Calculations on the (101) surface of LuAu4 (I4/m) (10.5 Å film) with WC (remark: doubtful: it includes the strain energy of another functional's geometry) yield a surface energy of 1.49 J/m².

Calculations on intermetallic Ta3FeCo7Sn (R3m, no. 160) with r2SCAN yield a density of states within about 0.4 eV of the Fermi level of 1.062 states/eV per atom, a spin polarisation near the Fermi level of -19.98 % and a largest spin moment on one atom of 2.268 μB.

Calculations on In incorporated on the Ga sublattice (In_Ga) (site 2 of 2) in ordered Ga0.75Al0.25Sb (I222, no. 23) (1 in every 9 substituted) with PBEsol yield a density of states within about 0.4 eV of the Fermi level of 0.391 states/eV per atom.

With PBEsol, we obtain for the (001) surface of KAgF3 (Pnma) (12.0 Å film) a density of states within about 0.2 eV of the Fermi level of 0.235 states/eV per atom.

Experiment gives bulk SrS (face-centred cubic, Fm-3m) a band gap of 4.3 eV. With HISS, we obtain for a (110)-oriented surface of NaCl-type strontium sulfide (10.6 Å thin film) a computed band gap of 3.24 eV.

Calculations on intermetallic UCuGa (P63/mmc, no. 194) with PBEsol yield a density of states within about 0.2 eV of the Fermi level of 1.373 states/eV per atom, a spin polarisation near the Fermi level of 44.11 % and a largest spin moment on one atom of 1.957 μB.

With r2SCAN+D3(BJ), we obtain for Fe incorporated on the Ga sublattice (Fe_Ga) in beta-gallium selenide (1 in every 16 substituted) a net spin moment of the cell of 5 μB and a largest spin moment on one atom of 3.649 μB.

With vdW-DF2, we obtain for a neutral native Au interstitial (Au_i) in intermetallic LaYAuZn (P4mm, no. 99) (32 atoms per supercell, pure elements as reference) (remark: doubtful: it includes the strain energy of another functional's geometry) a formation energy of 1.63 eV.

Calculations on the cobalt nickel antimonide CoNi2Sb (P4/mmm, no. 123) with HSE06 yield a formation energy of 0.11 eV per atom.

Calculations on the strontium bismuth copper sulfide SrBiCuS3 (Cmcm, no. 63) with PET-OMat-S (machine-learned potential) yield a volume of 23.0 Å³ per atom.

With WC, we obtain for a (010)-oriented surface of aluminum tetraoxycarbide (Cmc21, no. 36) (8.6 Å thin film) an electron affinity of 4.94 eV.

Calculations on a (110)-oriented surface of intermetallic Sr3MgIn2 (P4/mmm, no. 123) (5.7 Å thin film) with HSE06 yield a work function of 2.64 eV.

Calculations on the neutral Y vacancy (V_Y) (site 3 of 3) in lanthanum yttrium oxide LaY3O6 (R3, no. 146) (70 atoms/cell) with HISS yield a computed widest gap near the Fermi level of 3.349 eV, a computed gap between filled and empty levels of 2.888 eV, a net spin moment of the cell of 3 μB and a largest spin moment on one atom of 0.782 μB.

With r2SCAN+SOC, we obtain for neutral Pt on the Mg site (Pt_Mg) in ZnCuPtY3Mg3 (P3, no. 143) (27 atoms per supercell, pure elements as reference) a formation energy of -1.31 eV.

Calculations on a (11-20)-oriented surface of ordered Hg0.75Zn0.25Te (R3m, no. 160) (9.1 Å thin film) with HISS yield an electron affinity of 3.90 eV.

With r2SCAN, we obtain for a neutral native C interstitial (C_i) in CoLiCs2C6N6 (Fm-3m, no. 225) (32 atoms per supercell, pure elements as reference) a formation energy of 7.37 eV.

Calculations on the strontium copper scandium nitride SrCuScN (P4/nmm, no. 129) with HSE06 yield a volume of 20.0 Å³ per atom.

Calculations on a (001)-oriented surface of intermetallic Ni2AuGa (Pmma, no. 51) (12.3 Å thin film) with r2SCAN yield a surface energy of 1.57 J/m².

Calculations on Ti2Au (I4/mmm) with HSE03 yield a computed band gap of 0.00 eV.

With MACE-MPA-0 (machine-learned potential), we obtain for intermetallic Sc5CoAg4 (P4/mmm, no. 123) a volume of 19.3 Å³ per atom.

Calculations on ordered Sn0.8Ge0.2S0.2Se1.8 (Cm, no. 8) with r2SCAN+D3(BJ) yield a mean spacing of the layers of 6.189 Å.

Calculations on ordered Mg0.125Cd0.75Zn0.125Se (P-42m, no. 111) with DD-r2SCANH yield a computed widest gap near the Fermi level of 2.234 eV and a computed gap between filled and empty levels of 2.234 eV.

Calculations on a (100)-oriented surface of rubidium gold iodide Rb3AuI2 (I4/mmm, no. 139) (10.2 Å thin film) with PBEsol yield an ionization energy of 4.97 eV.

With PBEsol, we obtain for Sn incorporated on the Ta sublattice (Sn_Ta) in M-yttrium tantalate (1 in every 4 substituted) a net spin moment of the cell of 1 μB and a largest spin moment on one atom of 0.208 μB.

With WC, we obtain for a (110) slab of strontium technetium oxide SrTcO3 (thickness ≈ 10 Å, indices referred to the ordered cell, S substituted for the outermost O) an electron affinity of 3.73 eV.

With BEEF-vdW, we obtain for neutral Zr on the Zn site (Zr_Zn) (next to 4 Al, 4 Zn and 4 Zr) in intermetallic Zr2Zn3Al3 (Pmmm, no. 47) (32 atoms/cell) a density of states within about 0.4 eV of the Fermi level of 0.386 states/eV per atom.

With optPBE-vdW, we obtain for Pb incorporated on the B sublattice (Pb_B) in c-boron nitride (1 in every 27 substituted) a net spin moment of the cell of 0.970 μB and a largest spin moment on one atom of 0.164 μB.

Calculations on Lu incorporated on the Mn sublattice (Lu_Mn) in intermetallic Mn3Sn (P63/mmc, no. 194) (1 in every 18 substituted) with LDA yield a density of states within about 0.4 eV of the Fermi level of 1.328 states/eV per atom, a spin polarisation near the Fermi level of 30.53 %, a net spin moment of the cell of 26.51 μB and a largest spin moment on one atom of 1.852 μB.

With HSE06, we obtain for Ge incorporated on the I sublattice (Ge_I) (site 2 of 4) in AuNaI4O12 (P1, no. 1) (1 in every 8 substituted) a lattice constant a of 5.634 Å, a lattice constant b of 6.880 Å, a lattice constant c of 8.216 Å, a mean distance from the doped site to its 3 nearest neighbours of 1.746 Å and a change in volume per atom of -1.931 %.

Calculations on the neutral N vacancy (V_N) in titanium niobium aluminum nitride TiNbAlN (P-6m2, no. 187) (32 atoms per supercell, pure elements as reference) with HSE06 (remark: doubtful: it includes the strain energy of another functional's geometry) yield a formation energy of 3.34 eV.

As measured, bulk V (Im-3m) has a band gap of 0 eV (a metal, no gap). With r2SCAN+D3(BJ), we obtain for a (111)-oriented surface of bcc vanadium (16.2 Å thin film) a computed band gap of 0.00 eV.

Calculations on the neutral Sr vacancy (V_Sr) (8-fold site) in Sr5Si2As (I4/mcm, no. 140) (32 atoms per supercell, pure elements as reference) with LDA (remark: doubtful: it includes the strain energy of another functional's geometry) yield a formation energy of 1.77 eV.